r2SCAN+rVV10 gives cubic cesium calcium chloride ((110)-plane biaxial strain: -1.5%) an energy relative to the unstrained cell of 2.524 meV/atom and a mean in-plane stress, positive in tension of -0.893 GPa. HSE gives a sheet of HfSeTe a calculated smallest direct gap of 1.252 eV. PET-OMAD-S (machine-learned potential) predicts that a sheet of GaP (on the lattice of GaAs) has a lowest optical phonon at the zone centre (negative if imaginary) of 72.24 cm⁻¹. GGA-PBEsol gives La2ScGaO6 in Fm-3m (at 5 GPa) a lattice constant a of 7.819 Å, a density of 6.787 g/cm³, a mean distance to the nearest neighbour of 2.091 Å, a shortest distance from La to its first shell of neighbours of 2.765 Å, a longest distance from La to its first shell of neighbours of 2.765 Å and a change in volume of -2.535 %. r²SCAN predicts that Cd2SSe in I212121 ((001)-plane biaxial strain: +2%) has a longest distance from S to its first shell of neighbours of 2.570 Å and a strain normal to the (001) plane of -3.046 %. PET-OMAD-S (machine-learned potential) predicts that CaMg2Bi2 in P-3m1 (+1% equibiaxial strain in (0001), other strain components zero) has a lowest optical phonon at the zone centre (negative if imaginary) of 56.04 cm⁻¹. HSE06@PBE predicts that RbAlF4 in P4/mmm has a calculated band gap of 9.41 eV. revPBE predicts that Ni3AgCu2Sn2 in Cmmm (+1.6% biaxial strain in the (100) plane) has a density of states within about 0.4 eV of the Fermi level of 0.522 states/eV per atom. GGA-PBEsol gives alpha-germanium nitride (remark: doubtful) a hole mass (harmonic mean over directions) of 1.353 m_e. GGA-PBE predicts that platinum silicide (PtSi) in P63mc has a volume of 19.6 Å³/atom. Experiment gives PtSi (Pnma) a volume of 14.95 Å³/atom (diffraction). PET-MAD-S 1.6 (machine-learned potential) predicts that Ga2AlAs2Sb in I-4m2 has a volume of 24.8 Å³/atom. GGA-PBE predicts that TaMoSe2Te2 in P3m1 (remark: doubtful: it includes the strain energy of another functional's geometry) has a formation energy of -0.50 eV/atom. GGA-PBE gives Y4Co16B3C in P-6m2 a net magnetic moment of 0.59 μB/atom. GGA-PBE predicts that La2YAl3O9 in P-3m1 (+0.8% uniaxial strain parallel to [11-20]) has a volume of 10.9 Å³/atom. GGA-PBE gives willemite-II silicon nitride a formation energy of -1.08 eV/atom. Experiment gives Si3N4 (P63) a formation enthalpy of -828 kJ/mol (powder, 298.15 K, fluorine combustion calorimetry). GGA-PBEsol gives InAlSb2 in P3m1 (in the GaAlSb2 lattice) a mean distance to the nearest neighbour of 2.623 Å and a mean distance from the In site to its 4 nearest neighbours of 2.708 Å. PET-OMat-S (machine-learned potential) predicts that HfMnGe in P-62m (+0.75% uniaxial strain parallel to [0001]) has a volume of 16.0 Å³/atom. PW91 predicts that Pd5Pb3 in Pbam has a calculated band gap of 0.00 eV. PET-MAD-S 1.6 (machine-learned potential) predicts that zinc silicon nitride (ZnSiN2) in R3m (-2.4% equibiaxial strain in (0001), other strain components zero) has an energy relative to the unstrained cell of 18.15 meV/atom and a mean in-plane stress, positive in tension of -12.20 GPa. optB88-vdW gives PtCu6 in R-3m ((0001)-plane biaxial strain: -3%) a density of states within about 0.2 eV of the Fermi level of 0.306 states/eV per atom. PBE0@PBE predicts that GaAl2BN4 in P3m1 has a calculated smallest direct gap of 5.531 eV. r²SCAN gives Pt6AgIn in P4/mmm ((110)-plane biaxial strain: -2%) a strain normal to the (110) plane of 2.940 %. WC gives HfZrN2 in P4/mmm a density of states within about 0.2 eV of the Fermi level of 0.308 states/eV per atom and a mean Fermi velocity of 10.15 10⁵ m/s. GGA-PBEsol gives AuNiO2 in P-4m2 (+2.4% uniaxial strain parallel to [110]) a density of states within about 0.2 eV of the Fermi level of 0.652 states/eV per atom, an energy relative to the unstrained cell of 0.971 meV/atom and a uniaxial stress, positive in tension of 1.198 GPa. HSE06@PBE gives Na2SrSnO4 in P-6m2 (+0.8% uniaxial strain parallel to [0001]) a calculated band gap of 1.73 eV. GGA-PBEsol gives GaAl2As3 in Imm2 (-3.6% uniaxial strain parallel to [100]) a hole mass (harmonic mean over directions) of 0.183 m_e, an energy relative to the unstrained cell of 10.64 meV/atom and a uniaxial stress, positive in tension of -4.174 GPa. PBE+U gives Mn2NiVO6 in P21/m a lattice constant a of 5.018 Å, a lattice constant b of 7.563 Å, a lattice constant c of 5.383 Å and a β of the conventional cell of 90.50 °. LDA gives defect chalcopyrite CdGa2Se4 in I-4 (+4.5% biaxial strain in the (001) plane, other dimensions held) a calculated smallest direct gap of 0.972 eV. In experiments on unstrained CdGa2Se4 (I-4), the smallest direct gap is 2.5 eV (direct, photoconductivity). r2SCAN+D3(BJ)-ATM predicts that A-type lanthanum oxide (+2% strain along [1-100], no Poisson relaxation) (remark: doubtful) has a mean electron effective mass of 1.35 m_e. GGA-PBE gives Ni15Al4Sb in P4/mmm a lattice constant a of 3.604 Å and a lattice constant c of 17.82 Å. GGA-PBE gives fluorite-type NbH2 in Fm-3m a density of 6.646 g/cm³, a mean distance to the nearest neighbour of 1.975 Å, a lattice constant a of 4.561 Å and a mean distance from the Nb site to its 8 nearest neighbours of 1.975 Å. In experiments on NbH2 (Fm-3m), a = 4.562 Å (CaF2 type). GGA-PBEsol predicts that Li4PCl in R-3m (-1.5% biaxial strain in the (0001) plane) has a lowest optical phonon at the zone centre (negative if imaginary) of 71.59 cm⁻¹.